Calculated properties

a rock-salt cadmium monosulfide(001) slab (5.4 Å thick film) was studied in HSE06, where its ionization energy equals 5.84 eV. Experimentally, CdS (P63mc) has an ionisation energy of 7.21 eV. Al₈AsP₃Sb₄ [I-4m2] was studied in PET-MAD-S 1.6 (machine-learned potential), where its atomic volume equals 25.1 Å3/atom. half-Heusler MgAuSn [F-43m] was studied in PET-MAD-S 1.6 (machine-learned potential), where its atomic volume equals 22.3 Å3/atom. As measured, it has a volume of 21.95 Å³/atom (diffraction). Within r²SCAN, Ga_Si (next to 4 C) in Si₂CGe [P3m1] (6.25% Ga substitution) (remark: doubtful) is found to have a near-Fermi-level density of states (DOS, window half-width ≈ 0.4 eV) of 0.081 states/eV per atom.